PBEsol predicts that MnZn2WO6 (manganese zinc tungsten oxide) (P1, #1) (120-degree spiral spin configuration) has a maximum local spin moment of 4.232 Bohr magnetons and an energy relative to the ferromagnetically initialized state of -26.94 meV per Mn atom.

PBEsol predicts that Pd7Ge (palladium germanide) (Fm-3m, #225) (biaxially strained by -1.2% in the (001) plane) has a volume per atom of 14.4 Å3/atom.

Experiment gives PbO (P4/nmm) a volume of 19.65 Å³/atom (30 K, diffraction). rVV10 predicts that litharge (lead(II) oxide) has a volume per atom of 20.8 Å3/atom.

r²SCAN predicts that tetragonal yttrium disilicide (biaxially strained by +1% in the (110) plane) has a perpendicular strain ε⊥ along the (110) normal of -0.673 %.